With optB88-vdW, we obtain for orthorhombic TiPt [Cmcm, no. 63] (remark: doubtful: it includes the strain energy of another functional's geometry) a formation energy of -0.93 eV/atom.
With LDA, we obtain for L12 Pt3Ag (uniaxial strain ε = -0.8% along [001]) a ⟨v_F⟩ of 4.459 10⁵ m/s, an energy relative to the unstrained structure of 0.289 meV per atom and a σ (uniaxial, tension positive) of -0.906 GPa.
With WC, we obtain for monoclinic Pb2SnMgSe4 [Pm, no. 6] (remark: doubtful: it includes the strain energy of another functional's geometry) a formation energy of -0.54 eV/atom.
With HSE06, we obtain for orthorhombic CsMgAgS2 [Cmme, no. 67] ((010) biaxial strain, ε = +3%) an average volume per atom of 29.5 Å³/atom.
With PET-OMat-S (machine-learned potential), we obtain for tetragonal NaAg4I5 [I4/mmm, no. 139] a bulk modulus of 28 GPa.
Calculations on rhombohedral Ba2NiHg [R3m, no. 160] with HSE06 yield a minimum optical phonon frequency ω_min at the Γ point (imaginary modes negative) of 43.19 cm^-1.
With r²SCAN+SOC, we obtain for orthorhombic CsPbBr2Cl [Cmc2_1, no. 36] a mixing enthalpy with respect to Cmcm CsPbBr3 and Cmcm CsPbCl3 of 4.845 meV per atom.
Calculations on Fr3TeSe [P-6] with PBEsol yield a harmonic mean of the directional hole effective masses of 1.032 mₑ, a shear modulus (VRH average) of 6.12 GPa, a Hill-averaged Young's modulus of 15.91 GPa, a C11 of 20.89 GPa, a C12 of 10.55 GPa and a C13 of 9.56 GPa.
When TiSi (Pnma) is measured, a = 6.55, b = 3.64, c = 4.99 Å (published cell of synthetic TiSi, on the paper's own axes). When unstrained TiSi (Pnma) is measured, the density is 4.21 g/cm³ (X-ray). With r2SCAN, we obtain for B27 TiSi ((100) biaxial strain, ε = +0.8%) a length of lattice vector a of 6.462 Å, a lattice parameter b of 3.664 Å, a unit cell dimension c of 5.027 Å, a mass density of 4.239 g/cm³, a mean nearest-neighbour distance of 2.491 Å and a min. Si–1NN distance of 2.403 Å.
With rev-vdW-DF2, we obtain for AuGeAs [C2] (remark: doubtful: the gap is so narrow that the bands may be crossed or inverted) a calculated bandgap of 0.14 eV.
With Stillinger-Weber (force field), we obtain for Cd4HgSeTe4 [I-4] a shear modulus (VRH average) of 20.39 GPa, a Hill-averaged Young's modulus of 53.08 GPa, a C11 of 68.55 GPa, a C12 of 31.13 GPa, a C13 of 33.91 GPa and a C33 of 65.96 GPa.
With optB88-vdW, we obtain for monoclinic Sr4AsSbBr2 [P2/m, no. 10] a formation energy of -1.86 eV/atom.